Computed values

crystal & symmetry & system & observed & method & remark & result \\
\hline
A15 Nb$_{3}$Ga & Pm$\bar{3}$n, No. 223 & - & - & GGA-PBEsol & - & formation energy -0.21 eV/atom \\
(001) ReTe$_{2}$ surface & Pa$\bar{3}$, No. 205 & 13.1 Å thick & - & GGA-PBE & - & density of states within about 0.2 eV of the Fermi level 0.611 states/eV per atom \\
WGeSi & I4mm, No. 107 & - & - & r²SCAN & - & lattice constant a 3.268 Å; lattice constant c 7.993 Å \\
gahnite (ZnAl$_{2}$O$_{4}$) & - & - & formation enthalpy -2067 kJ/mol (cubic) & MACE-MPA-0+D3(BJ) (machine-learned potential) & - & formation energy -2.84 eV/atom \\
Janus SnSSe & P3m1 & sheet, 5 layers & - & PBE+D3(BJ) & - & cleavage energy 0.37 J/m2 \\
Zn5CdSe3Te3 & P31m & - & - & GGA-PBEsol & - & hole mass (harmonic mean over directions) 0.202 m_e; shear modulus (Hill average) 23.06 GPa; Young's modulus (Hill average) 60.63 GPa; highest zone-centre vibration of the computed cell 210.5 cm⁻¹; energy of mixing from Cd2SeTe and Zn2SeTe in the P3m1 structure -9.178 meV/atom \\
InAl4P3As2 & Cm & (010) surface, 8.0 Å film & - & r²SCAN & doubtful: it includes the strain energy of another functional's geometry & surface energy 0.86 J/m2 \\
LiPdGa$_{2}$ & Fm$\bar{3}$m, No. 225 & - & a = 6.055 Å (diffraction) & r²SCAN & - & lattice constant a 6.111 Å \\
SrMnO$_{3}$ & P6$_{3}$/mmc, No. 194 & - & - & GGA-PBEsol & not the ground state & density 5.200 g/cm³; mean distance to the nearest neighbour 2.055 Å; lattice constant a 5.402 Å; lattice constant c 4.816 Å; mean distance from Sr to its 12 nearest neighbours 2.813 Å \\
Ti$_{2}$HfCN$_{2}$ & I4/mmm, No. 139 & neutral H interstitial defect, supercell size: 30 atoms & - & SCAN & - & density of states within about 0.4 eV of the Fermi level 0.341 states/eV per atom \\
(11$\bar{2}$0) wurtzite ZnO surface & - & 4.9 Å thick & - & MACE-MPA-0+D3(BJ) (machine-learned potential) & - & surface energy 1.27 J/m2 \\
(010) FeCoB surface & Ima2, No. 46 & 5.0 Å thick & - & GGA-PBE & - & mean distance to the nearest neighbour 1.992 Å; distance between the film's outermost nuclei 4.093 Å; shortest distance between two atoms 1.851 Å \\
(10$\bar{1}$1) trigonal GeSb$_{2}$Te$_{4}$ surface & - & 3.7 Å thick & - & GGA-PBE & - & work function 4.88 eV \\
(11$\bar{2}$0) AlBN$_{2}$ surface & P3m1, No. 156 & 7.1 Å thick & - & GGA-PBEsol & - & theoretical band gap 2.45 eV \\
Al4P3As & I-42m & Ge substituting for As, under -0.5% of biaxial strain in the (001) plane, 1 in 4 & - & GGA-PBEsol & doubtful & net spin moment of the cell 0.330 μB; largest spin moment on one atom 0.083 μB \\
(001) rock-salt PbS surface & - & 17.7 Å thick & PbS (Fm-3m): ionisation energy 5 eV (photoemission threshold) & revPBE & - & ionization energy 4.22 eV \\
W$_{3}$MoS$_{5}$Te$_{2}$Se & Pm, No. 6 & - & - & GGA-PBE & doubtful: it includes the strain energy of another functional's geometry & energy of mixing from W3MoS5Se3 and W3MoS5Te3 in the Pm structure 6.521 meV/atom \\
TiLi & Pm$\bar{3}$m, No. 221 & - & - & GGA-PBE & doubtful & highest zone-centre vibration of the computed cell 424.2 cm⁻¹ \\
MgCdZn3S5 & R3m & - & - & PBE+D3(BJ) & - & hole mass (harmonic mean over directions) 0.537 m_e \\
(11$\bar{2}$0) Ge$_{2}$SiC surface & P3m1, No. 156 & 7.1 Å thick & - & r²SCAN & doubtful: it includes the strain energy of another functional's geometry & surface energy 0.62 J/m2 \\
Zn$_{4}$SO$_{3}$ & P$\bar{4}$3m, No. 215 & - & - & GGA-PBE & - & volume 14.1 Å³/atom \\
2H-SnS2 & P-3m1 & sheet, 2 layers & SnS2 (P-3m1): ionisation energy 6.54 eV & DFT-LDA & - & ionization energy 6.84 eV \\
SnPtS$_{4}$ & P2/m, No. 10 & free-standing 2D crystal, thickness 1 layer & - & DFT-LDA & - & ionization energy 6.24 eV \\
Li4C2S5O & P1 & - & - & GGA-PBE & - & hole mass (harmonic mean over directions) 1.893 m_e \\